DFT results

With DFT-HSE06, we obtain for the barium lead strontium oxide BaPb2SrO4 (P4/mmm, No. 123) (remark: doubtful: the cell and its end members may not have kept one structure) a mixing energy relative to Ba3SrO4 and Pb3SrO4 in the Pm-3m structure of -12.87 meV atom⁻¹. With DD-RSH-CAM, we obtain for zincblende BP (F-43m, No. 216) (-3.6% biaxial strain in the (111) plane, other dimensions held) a calculated direct gap Eg,dir of 3.881 eV. When BP (F-43m) is measured, the smallest direct gap is 4.25 eV (film, photo- and electroreflectance). With WC, we obtain for the Ta-W compound TaW3 (Cmcm, No. 63) a calculated band gap of 0.00 eV. With r2SCAN+SOC, we obtain for TiW (Fd-3m) a DOS near EF (about ±0.2 eV) of 1.396 states/eV per atom and a mean Fermi velocity ⟨vF⟩ of 4.070 10⁵ m/s. Calculations on Sr2SiGeN4 (I-4, No. 82) with SevenNet-l3i5 (machine-learned potential) yield a G_VRH of 55.85 GPa, a Young's modulus (Voigt–Reuss–Hill average) of 145.2 GPa, a max. Γ phonon freq. (computed cell) of 802.1 cm-1, a mixing energy relative to SrGeN2 and SrSiN2 in the I-42d structure of 9.073 meV atom⁻¹, a ν (Hill average) of 0.299 and a polycrystalline P-wave velocity of 6.319 km s⁻¹. Calculations on La6Sb2Bi3As (C2) with DFT-HSE06 yield an atomic volume of 34.7 Å^3/atom. With DFT-r2SCAN, we obtain for Sn5Ge2Si3 (Imm2, No. 44) (-2.4% biaxial strain in the (100) plane) a lattice parameter a of 4.336 Å, a cell length b of 4.173 Å, a c lattice constant of 29.73 Å, a volumetric mass density of 5.080 g/cm³, an avg. NN distance rNN of 2.558 Å and a d_min(Si–first shell) of 2.422 Å. Calculations on the strontium gold indium germanide SrAuIn2Ge (I4mm, No. 107) (-0.5% uniaxial strain along [110]) with DFT (LDA) yield a DOS near EF (about ±0.2 eV) of 0.243 states/eV per atom, a strain energy of 0.153 meV atom⁻¹ and a uniaxial normal stress (compression negative) of -0.426 GPa. Calculations on RbNa2TeF (P4/mmm, No. 123) with WC yield an atomic volume of 25.6 Å^3/atom. With mTASK, we obtain for MgOF (C2/m, No. 12) a calculated direct gap Eg,dir of 5.886 eV. Calculations on the sodium lithium zinc selenide NaLiZnSe2 (P3m1, No. 156) with DFT-r2SCAN yield a volumetric mass density of 4.034 g/cm³, an avg. NN distance rNN of 2.559 Å, a lattice parameter a of 4.134 Å, a c lattice constant of 7.045 Å and an average distance from the Se site to its first coordination shell of 2.502 Å. Calculations on Zr3SeS5 (R3, No. 146) (+1% biaxial strain in the (0001) plane) with DFT (LDA) yield a calculated band gap of 0.83 eV. Calculations on Li2Cd2PAs (R3m, No. 160) with SevenNet-l3i5 (machine-learned potential) yield an atomic volume of 20.3 Å^3/atom. With PBEsol on HSE06 bands with spin–orbit coupling, we obtain for the indium aluminum nitride InAl3N4 (Pm, No. 6) an electron mobility averaged over all directions at room temperature of 656.5 cm²/(V s) and an orientation-averaged mobility of holes at room temperature of 44.80 cm²/(V s). With r2SCAN+D3(BJ)-ATM, we obtain for the Mg-Y-Ag compound Mg2Y3Ag (P4/mmm, No. 123) a DOS near EF (about ±0.2 eV) of 0.887 states/eV per atom. With DFT-r2SCAN, we obtain for CuMoO4-III (P-1) (-4.5% biaxial strain in the (010) plane) (remark: not the ground state) an average in-plane stress (tensile positive) of -10.60 GPa.